First-principles data

Compound; Symmetry; System; Functional; Remark; Result; experimental value
hexagonal iron monosilicide; #191; -; DFT-r2SCAN; -; ΔE_f -0.15 eV per atom; FeSi (P213): formation enthalpy -78.5 kJ/mol (at 298 K, by metal solution calorimetry)
cubic Cu6FeO8; #225; -; a test of r2SCAN+U's magnetic order (no splitting calculated); not an altermagnet; average altermagnetic spin splitting (HSE06) 0.000 eV; -
triclinic K4Ni3O6; #1; -; r2SCAN+U; -; "ρ 3.37 g cm⁻³; energy relative to competing phases 1 meV atom⁻¹"; -
orthorhombic CoSiZr(210) slab; #62; -; DFT-r2SCAN; -; E_surf 2.17 J/m^2; -
monoclinic Cd2Ge2PSb3; #5; -; the RPA on a reaction (on r2SCAN's orbitals); -; ΔE_RPA for the reaction giving off Cd(s) -0.21 eV per Cd atom; -
tetragonal B2Fe2Gd; #139; -; PBEsol+DMFT at 600 K with a fixed double counting, paramagnetic; -; "calculated paramagnetic-phase band gap from dynamical mean-field theory 0.0 eV; mass enhancement m*/m from DFT+DMFT 1.84; γ_DMFT per f.u. 33.3 mJ/(mol K²); largest instantaneous local magnetic moment along one axis from DMFT 1.87 Bohr magnetons; largest persistent on-site moment along one axis in the paramagnetic DMFT solution 0.69 Bohr magnetons"; -
C22H4O2F8; P-1; (011) surface; r2SCAN+rVV10; -; E_surf 0.15 J/m^2; -
monoclinic AlMgO5P; #14; -; DFT-HSE06; -; calculated band-gap energy 7.06 eV; -
tetragonal O4Pd2Y; #88; -; DFT-r2SCAN; -; "ρ 7.35 g cm⁻³; energy relative to competing phases -20 meV atom⁻¹; cohesive energy per atom 5.19 eV per atom; total DOS at the Fermi energy 0.34 per eV per atom"; -
SrSiF6; Fm-3m; -; DFT-r2SCAN; -; net spin moment 0.00 μ_B/atom; -
monoclinic B2Se7Tl2; #15; -; the Wannier-Mott model (on r2SCAN's masses and permittivity); by the Wannier-Mott model; calculated binding energy of the exciton associated with the optical gap 0.10 eV; -
Sc4GeTe2; I-42d; -; DFT-r2SCAN; the magnetic order is undecided; "maximum local moment m_max 0.19 Bohr magnetons; magnetisation μ_0M 0.00 T; absolute value of the spin polarization at E_F 0.00 %; energy by which FM order is favored over the best competing order -0.8 meV per magnetic atom"; -
Bi2O3; P-421c; -; DFT-r2SCAN; -; net spin moment 0.00 μ_B/atom; -
Hf2CoIn; C2/m; (100) surface, no spin; DFT-r2SCAN; -; E_surf 1.73 J/m^2; -
monoclinic AsNTh; #11; -; DFT-r2SCAN; -; "modulus of rigidity 28 GPa; Young's modulus (Y) 73 GPa"; -
ScBO3; Cmcm; -; DFT-r2SCAN; -; bulk modulus K 196 GPa; ScBO3 (R-3c): bulk modulus 166 GPa (synchrotron powder XRD in a diamond anvil cell at room temperature)